{"compound": "B-tantalum(V) oxide", "system": "(001) surface plane, 8.0-Å-thick slab", "experimental value": "bulk Ta2O5 (Amm2): band gap = 4.0 eV (powder, diffuse reflectance)", "method": "DFT (PBEsol)", "calculated lowest direct band-gap energy E_dir [eV]": 2.978}
{"compound": "LuCuO2", "space_group": "R-3m", "method": "hybrid DFT (HSE06)", "calculated lowest direct band-gap energy E_dir [eV]": 4.090}
{"compound": "MgPbSe2", "space_group": "C2/m", "system": "(100) surface, 16.2 Å film", "method": "hybrid DFT (HSE06)", "calculated lowest direct band-gap energy E_dir [eV]": 1.802}
{"compound": "Cs2CaSe2", "space_group": "Ibam", "method": "DFT (PBEsol)", "calculated lowest direct band-gap energy E_dir [eV]": 2.625}
{"compound": "Pt3NiO8", "space_group": "R-3m", "method": "hybrid DFT (HSE06)", "calculated lowest direct band-gap energy E_dir [eV]": 1.895, "hole effective mass m_h* harmonically averaged over directions [m0]": 1.878}
{"compound": "TiSnPtS6", "space_group": "R3", "system": "two-dimensional structure, thickness of 2 layers", "method": "DFT-LDA", "remark": "doubtful: the cells may differ in a second way, such as a distortion that only some of them made, so their differences needn't come from the stated change", "calculated lowest direct band-gap energy E_dir [eV]": 0.877}
{"compound": "Mg2ZnTe3", "space_group": "Cc", "method": "HSEsol", "calculated lowest direct band-gap energy E_dir [eV]": 2.752}
{"compound": "BaAg4As2", "space_group": "P42/mnm", "system": "(001) surface plane, 4.3-Å-thick slab", "method": "DFT (PBEsol)", "calculated lowest direct band-gap energy E_dir [eV]": 0.838}
{"compound": "ordered In0.8Ga0.2As0.8Sb0.2", "space_group": "Cm", "system": "(010) surface plane, 8.6-Å-thick slab", "method": "r²SCAN+D3(BJ)-ATM", "calculated lowest direct band-gap energy E_dir [eV]": 1.214}
{"compound": "ordered In0.2Ga0.2Al0.6Sb", "space_group": "R3m", "method": "hybrid DFT (HSE06)", "calculated lowest direct band-gap energy E_dir [eV]": 0.804}
{"compound": "ZnBr2 (zinc dibromide)", "space_group": "I-42d", "system": "(110) surface plane, 8.2-Å-thick slab", "method": "DFT-LDA", "calculated lowest direct band-gap energy E_dir [eV]": 3.020}
{"compound": "AgCuGeSe3", "space_group": "Cc", "method": "HISS", "calculated lowest direct band-gap energy E_dir [eV]": 0.808}
{"compound": "In2GaP2Sb", "space_group": "Cm", "method": "r²SCAN+SOC", "calculated lowest direct band-gap energy E_dir [eV]": 0.270}
{"compound": "Cd3ZnS3Te", "space_group": "R3m", "method": "hybrid DFT (HSE06)", "calculated lowest direct band-gap energy E_dir [eV]": 1.789, "hole effective mass m_h* harmonically averaged over directions [m0]": 0.356}
{"compound": "In3P2Sb", "space_group": "Cmc21", "system": "(110) surface, 4.2 Å film", "method": "hybrid DFT (HSE06)", "calculated lowest direct band-gap energy E_dir [eV]": 2.583}
{"compound": "Li2TlAsS4", "space_group": "I-42m", "system": "(100) surface plane, 9.9-Å-thick slab", "method": "TM", "calculated lowest direct band-gap energy E_dir [eV]": 2.135}